Simulation summary

WMo (space group Cmmm), +4.5% biaxial strain in the (010) plane
functional: CHGNet 0.3.0 (machine-learned potential)
strain energy: 50.34 meV atom⁻¹
average in-plane stress (tensile positive): 9.903 GPa

Pt6Ge2Si (space group P-6), -1.6% biaxial strain in the (11-20) plane
functional: DFT (PBEsol)
V/N: 14.9 Å³ per atom

orthorhombic lithium lead hafnium selenide Li₂PbHfSe₄ (space group Pmm2, no. 25), under 2 GPa
functional: DFT (PBEsol)
remark: doubtful: the gap is so narrow that the bands may be inverted
hole effective mass (harmonic mean over directions): 0.360 m₀

rhombohedral Ba₂NiB₆O₁₂ (space group R3̄, no. 148)
functional: rev-vdW-DF2
magnetic moment: 0.10 μB per atom

rhombohedral Ga₂TeSe (space group R3m, no. 160)
functional: PBE+D3
E_f: -0.48 eV/atom

Cd2SSe (space group P-4m2), +2% uniaxial strain along [100]
functional: Stillinger-Weber (force field)
strain energy: 2.903 meV atom⁻¹
applied uniaxial stress (σ > 0 for tension): 1.767 GPa

trigonal lutetium sesquioxide (Lu₂O₃) (space group P3̄m1, no. 164)
functional: DFT (PBEsol)
static εr: 18.5
experiment: Lu2O3 (Ia-3): static permittivity 12.9 (polycrystal, 298 K)

trigonal Ge₃Si₃N₈ (space group P31c, no. 159), +3% (0001) biaxial strain
functional: DFT (r2SCAN)
out-of-plane strain ε⊥ for the (0001) orientation: -1.550 %

beta-nickel monoaluminide
functional: DFT (PBE)
average DOS within approximately ±0.2 eV of the Fermi level: 0.428 states/eV per atom
mean carrier speed at the Fermi energy: 7.200 10⁵ m/s
Voigt–Reuss–Hill shear modulus: 70.58 GPa
E_VRH: 184.6 GPa
c11: 203.6 GPa
c12: 138.7 GPa
experiment: shear modulus 71.5 GPa (polycrystal, 295 K), Young's modulus 188 GPa, C11 211.5 GPa (B2), C12 135.4 GPa (single crystal)

Sc3Al2InN6 (space group C2/m)
functional: DFT (PBE)
remark: doubtful: it includes the strain energy of another functional's geometry
E_f: -1.16 eV/atom

monoclinic InGa₃As₃Sb (space group Cm, no. 8)
functional: DFT-LDA
V/N: 25.2 Å³ per atom

tetragonal hafnium zirconium oxide Hf₂ZrO₆ (space group I4/mmm, no. 139), under 12 GPa
functional: DFT (r2SCAN)
V/N: 10.3 Å³ per atom

tetragonal zirconium(IV) oxide (ZrO₂) (space group P4₂/nmc, no. 137)
functional: DFT (PBE)
V/N: 11.5 Å³ per atom
experiment: volume 11.13 Å³/atom (diffraction)

MgW2 (space group Fd-3m)
functional: DFT (PBE)
D_calc: 11.86 g/cm^3
mean nearest-neighbour distance: 2.842 Å
a: 7.600 Å
mean bond length between the W site and its 6 nearest neighbours: 2.687 Å

rock-salt TiC (space group Fm-3m)
functional: rVV10
V/N: 10.3 Å³ per atom
experiment: volume 10.13 Å³/atom (diffraction)

double perovskite LiLa₂TaO₆, -1% (001) biaxial strain
functional: DFT (PBEsol)
remark: doubtful
hole effective mass (harmonic mean over directions): 1.473 m₀

HfGe2Si3N8 (space group Cm), +1.6% uniaxial strain along [001]
functional: PET-OMat-S (machine-learned potential)
strain energy: 2.934 meV atom⁻¹
applied uniaxial stress (σ > 0 for tension): 5.717 GPa

BaSrZrSnO6 (space group P42/m)
functional: rigid-ion Morse (force field)
remark: doubtful
Voigt–Reuss–Hill shear modulus: 93.75 GPa
E_VRH: 236.6 GPa
c11: 289.4 GPa
c12: 118.7 GPa
c13: 89.34 GPa
c33: 318.5 GPa

orthorhombic hafnium(IV) oxide (HfO₂) (space group Pca2₁, no. 29)
functional: PET-MAD-S 1.6 (machine-learned potential)
V/N: 11.1 Å³ per atom
experiment: HfO2 (P21/c): volume 11.53 Å³/atom (diffraction)

trigonal TaMoS₃Se (space group P3m1, no. 156), +0.5% (0001) biaxial strain
functional: r2SCAN+D3(BJ)
a: 3.298 Å
c-axis lattice parameter: 12.39 Å
D_calc: 6.433 g/cm^3
mean nearest-neighbour distance: 2.459 Å
shortest S–neighbor distance in the first coordination shell: 2.420 Å
d_max from S to its first coordination shell: 2.462 Å

monoclinic SnGe₂Si₃N₈ (space group Pm, no. 6), under 15 GPa
functional: DFT (r2SCAN)
computed minimum direct energy gap: 3.121 eV

γ-TiCu (space group P4/nmm, no. 129), +0.75% strain applied along the [110] axis
functional: DFT (r2SCAN)
average DOS within approximately ±0.2 eV of the Fermi level: 0.578 states/eV per atom
mean carrier speed at the Fermi energy: 3.902 10⁵ m/s
strain energy: 0.280 meV atom⁻¹
applied uniaxial stress (σ > 0 for tension): 1.394 GPa

tetragonal diindium pentatelluride (In₂Te₅) (space group I4/m, no. 87)
functional: PW91
hole effective mass (harmonic mean over directions): 0.353 m₀

rhombohedral lanthanum bismuth oxide LaBiO₃ (space group R3c, no. 161), +1% strain applied along the [0001] axis
functional: DFT (PBEsol)
mean lateral strain ε_lat: -0.215 %